DFT results

Formula, Space group, System, Theory, Remark, Result, measured
(10-12)-oriented epsilon-indium monoselenide surface, -, -, r2SCAN+rVV10, may be polar, surface energy 0.68 J/m2, -
Ta2TcB2, Pnnm, -, r2SCAN meta-GGA, -, formation energy -0.76 eV/atom, -
LiRhP2O7, "P21, #4", -, r2SCAN+D4, -, volume 11.5 Å³/atom, -
Ca7Mn8Si17O48, "P1, #1", -, r2SCAN+U, -, formation energy -2.96 eV/atom, -
(111)-oriented W3Ni2CP surface, "Fd-3m, #227", nonmagnetic calculation, r2SCAN meta-GGA, -, surface energy 2.47 J/m2, -
titanium tungsten oxide (Ti21W2O48), "P2/m, #10", -, r2SCAN+U, -, shear modulus 105 GPa; Young's modulus 270 GPa, -
CmC2, "Cmcm, #63", -, r2SCAN meta-GGA, -, formation energy -0.17 eV/atom, -
MoAs2Se, "P-1, #2", -, HSE06+D3, -, formation energy -0.34 eV/atom, -
Fe5SiB2, "I4/mcm, #140", elements: metals, r2SCAN meta-GGA, -, energy of the cheapest swap of two unlike atoms 1.48 eV, -
rubidium tellurite, "P21/c, #14", -, r2SCAN+rVV10, -, volume 21.4 Å³/atom, Rb2TeO3 (C2/m): volume = 22.73 Å³/atom (diffraction)
AlPaBr6Cl2, "C2, #5", -, r2SCAN meta-GGA, -, density 3.70 g/cm³; energy above competing phases 32 meV/atom; cohesive energy 3.63 eV/atom, -
BaLa2AlO4N, "I4/mcm, #140", -, r2SCAN+rVV10, -, calculated band gap 1.88 eV, -